Simulation summary

Compound	Space group	Case	Method	Remark	Result	measured
PtZr2S2Se4	P3m1	-	r²SCAN+rVV10	-	calculated lowest direct bandgap 1.008 eV	-
I2BrF	C2/m	-	DFT (LDA)	doubtful: it includes the strain energy of another functional's geometry	heat of formation -0.80 eV atom⁻¹	-
Bi2OS2	P4/nmm	biaxial ε_∥ = +2%, (001) plane	r²SCAN+D3(BJ)	-	frequency of the lowest Γ-point optical mode (negative values denote imaginary frequencies) -65.39 cm⁻¹	-
3C-AlN	-	-	DFT-HSE06	-	calculated energy band gap 4.58 eV	band gap 5.34 eV (zinc blende, indirect)
YLaRu2Sn2	P4mm	-	MACE-MPA-0 (machine-learned potential)	-	frequency of the lowest Γ-point optical mode (negative values denote imaginary frequencies) 74.90 cm⁻¹	-
alpha-V2O5	-	(100)-plane biaxial strain: +3%, cell clamped out of plane	DFT-r2SCAN	-	calculated lowest direct bandgap 2.567 eV	unstrained V2O5 (Pmmn): smallest direct gap 2.3 eV (powder, diffuse reflectance)
Co4LuLa3Si4	I4mm	-	rev-vdW-DF2	doubtful: it includes the strain energy of another functional's geometry	heat of formation -0.68 eV atom⁻¹	-
VTi2B2	P4/mbm	-	DFT-PBEsol	-	bulk modulus 216 GPa	-
SnGe	F-43m	-	SCAN	-	density of electronic states g(E) within roughly 0.4 eV on either side of the Fermi level 0.052 states/eV per atom	-
Li2PdIn	F-43m	-	DFT-PBEsol	-	density of electronic states g(E) within roughly 0.2 eV on either side of the Fermi level 0.367 states/eV per atom; ⟨v_F⟩ 8.931 10⁵ m/s; direction-averaged Drude plasma frequency 7.233 eV; ⟨ρλ⟩ (orientational average) 8.881 10⁻¹⁶ Ω m²	-
MgZn4O5	I-4m2	-	DFT-r2SCAN	-	m_e* 0.23 m0	-
BiTaNa2O6	Fm-3m	-	DFT-HSE06	-	calculated energy band gap 2.56 eV	-
Al8Cu3Ir	P422	-	DFT (LDA)	-	average volume per atom 14.4 Å^3/atom	-
W2MgSi2	P4/mbm	-	PET-OMat-S (machine-learned potential)	-	C44 113.9 GPa; ν_H 0.263; longitudinal wave speed c_L in a polycrystal 5.492 km s⁻¹; aggregate shear-wave velocity V_S 3.115 km s⁻¹; Θ_D (elastic) 419.8 K	-
Ru6WTi	P4/mmm	-	DFT-PBEsol	-	C33 430.3 GPa; C44 183.5 GPa; ν_H 0.293; longitudinal wave speed c_L in a polycrystal 6.299 km s⁻¹; aggregate shear-wave velocity V_S 3.411 km s⁻¹; Θ_D (elastic) 471.7 K	-
bixbyite Ga2O3	-	-	DFT-PBEsol	-	frequency of the lowest Γ-point optical mode (negative values denote imaginary frequencies) 139.3 cm⁻¹; mean high-frequency relative permittivity 4.326; isotropically averaged refractive index n(λ → ∞) 2.080; optical anisotropy Δn (n_e − n_o) 0.000	Ga2O3 (C2/m): electronic permittivity 3.7 (square of refractive index); Ga2O3 (β, C2/m): refractive index 1.95 (at 800 nm, approximate, anisotropy very small)